MEAM (force field) predicts that NiFe2Co in P-6m2, hexagonal has a lowest optical phonon at the zone centre (negative if imaginary) of 95.52 cm⁻¹.
r2SCAN+rVV10 predicts that SnGe4SeTe4 in Cm, monoclinic (biaxially strained by -1% in the (100) plane) has a lattice constant a of 7.290 Å, a lattice constant b of 4.136 Å, a lattice constant c of 18.07 Å, a density of 6.133 g/cm³, a mean distance to the nearest neighbour of 2.803 Å and a shortest distance from Ge to its first shell of neighbours of 2.803 Å.
DFT-PBE predicts that MgSiN2 (magnesium silicon nitride) in R3m, rhombohedral has a volume of 11.1 Å³/atom.
SevenNet-0 (machine-learned potential) gives B2 AuGd a volume of 24.2 Å³/atom. When AuGd (Pm-3m) is measured, the volume is 23.35 Å³/atom (diffraction).
PBEsol+D3 gives Sb4SeTe5 in Cm (at 3 GPa) a volume of 28.3 Å³/atom.
optB88-vdW predicts that MgTiO3 (magnesium titanate) in C2/c, monoclinic (remark: doubtful) has a hole mass (harmonic mean over directions) of 3.382 m_e.
rigid-ion Morse (force field) gives forsterite (Mg2SiO4) in Pnma a volume of 10.6 Å³/atom. Experimentally, it has a volume of 10.37 Å³/atom (diffraction).
MACE-MPA-0 (machine-learned potential) gives Ba2SbNbO6 in Amm2 (remark: doubtful: it relaxed to a cell whose proportions differ from the given one's by over 8%) a lowest optical phonon at the zone centre (negative if imaginary) of -74.44 cm⁻¹.